Formula & Symmetry & Case & Functional & Remark & Result & experimental value \\
\hline
vacancy-ordered double perovskite Cs2SnCl6 & Fm-3m & -2% biaxial strain in the (001) plane & GLLB-SC & - & theoretical E_g 4.87 eV & unstrained Cs2SnCl6 (cubic vacancy-ordered perovskite, Fm-3m): optical gap 4.4 eV (powder, optical absorption) \\
Co-Ni-Ag compound Co3Ni4Ag & P2/m & - & SevenNet-0 (machine-learned potential) & - & volume 11.7 Å³/atom & - \\
PbMg7Se6Te2 & Amm2 & +2.4% uniaxial strain along [001], other dimensions held & DFT-PBEsol & - & hole effective mass m_h* harmonically averaged over directions 2.272 m_0; strain energy E_s 2.638 meV per atom; uniaxial stress σ (positive in tension) 1.201 GPa & - \\
BiSb3Se2Te4 & Cm & +0.75% uniaxial strain along [010] & rev-vdW-DF2 & - & volume 32.4 Å³/atom & - \\
ordered Ge2.5Sn0.5N4 & Pm & +1% biaxial strain in the (100) plane & PET-OMat-S (machine-learned potential) & - & strain energy E_s 2.366 meV per atom; mean in-plane normal stress in the tension-positive convention 2.789 GPa & - \\
Na3Bi & Fm-3m & - & MS2 & doubtful: it includes the strain energy of another functional's geometry & E_f -0.37 eV per atom & Na3Bi (P63/mmc): formation enthalpy -191 kJ/mol \\
HgSiBi2 & P3m1 & at 1.5 GPa & DFT-PBEsol & - & lattice parameter a 4.492 Å; lattice parameter c 7.496 Å; density 8.199 g cm⁻³; ⟨d_NN⟩ 2.709 Å; shortest Hg–X distance (X in the first shell) 2.782 Å; maximum distance from Hg to its first-shell neighbors 2.868 Å & - \\
Ni-Cu-Al compound NiCuAl5 & Cm & - & LAK & doubtful: it includes the strain energy of another functional's geometry & E_f -0.18 eV per atom & - \\
alpha-CsCl & Pm-3m & - & r2SCAN+D3(BJ) & - & bulk modulus 20 GPa & bulk modulus 18 GPa (static compression) \\
Sc-Ti-Mo compound ScTi6Mo & P-6m2 & - & PET-OMAD-S (machine-learned potential) & - & elastic constant C44 23.90 GPa & - \\
fcc Fe & Fm-3m & - & DFT-PBE & not the ground state & elastic-constant Debye temperature T_D 601.8 K & Fe (Im-3m): Debye temperature 477 K (calorimetric, limit T to 0 K) \\
palladium nickel silicide (PdNi3Si4) & Pm & -0.75% biaxial strain in the (001) plane & DFT-PBEsol & - & maximum distance from Pd to its first-shell neighbors 2.743 Å; out-of-plane strain ε_⊥ for the (001) orientation 0.727 % & - \\
hafnium tantalum oxide (HfTa2O6) & P-3m1 & - & MACE-MPA-0 (machine-learned potential) & doubtful: it relaxed to a cell whose proportions differ from the given one's by over 8% & volume 10.6 Å³/atom & - \\
CdTeMoO6 & P-421m & +1% biaxial strain in the (001) plane & HSE06@PBE & - & theoretical smallest valence-to-conduction band gap at the same k-point 4.784 eV & unstrained CdTeMoO6 (tetragonal, P-421m): band gap 3.59 eV \\
ordered Sn0.5Ge0.5O2 & I41md & +1.5% biaxial strain in the (001) plane & DFT-r2SCAN & - & hole effective mass m_h* harmonically averaged over directions 1.452 m_0 & - \\
Mo6BC3 & Amm2 & - & DFT (LDA) & - & theoretical E_g 0.00 eV & - \\
Ti-Mn-Os compound Ti2MnOs & Fm-3m & at 3 GPa & SCAN & - & near-Fermi-level density of states (DOS, window half-width ≈ 0.2 eV) 0.518 states/eV per atom; Fermi-surface average of v_F 5.108 10⁵ m/s; spin polarization around the Fermi energy -53.11 %; maximum site-projected spin moment 0.931 Bohr magnetons & - \\
Fe4Ni & Fmmm & - & DFT-PBEsol & - & near-Fermi-level density of states (DOS, window half-width ≈ 0.2 eV) 1.087 states/eV per atom; spin polarization around the Fermi energy 10.69 %; maximum site-projected spin moment 2.319 Bohr magnetons & - \\
ordered Ga0.5Al0.5BP2 & Pmm2 & - & SevenNet-l3i5 (machine-learned potential) & - & volume 16.5 Å³/atom & - \\
aluminum vanadium oxide (AlVO4) & I-4m2 & +1% biaxial strain in the (100) plane & CHGNet 0.3.0 (machine-learned potential) & - & volume 10.6 Å³/atom & - \\
PbFCl-type CaFI & - & - & PET-MAD-S 1.6 (machine-learned potential) & - & bulk modulus 34 GPa & - \\
ordered Sn0.5Ge0.25Si0.25 & R3m & +1.2% biaxial strain in the (0001) plane & PET-OMat-S (machine-learned potential) & - & strain energy E_s 2.923 meV per atom; mean in-plane normal stress in the tension-positive convention 1.299 GPa & - \\
RbCsSCl6 & P4/nmm & - & WC & - & energy relative to the F-43m ordering -1.851 meV per atom & - \\
indium gallium phosphide (InGa2P3) & P3m1 & on the lattice of InGa2As3 & PW91 & doubtful: the gap is so narrow that the bands may be crossed or inverted & theoretical E_g 0.04 eV & - \\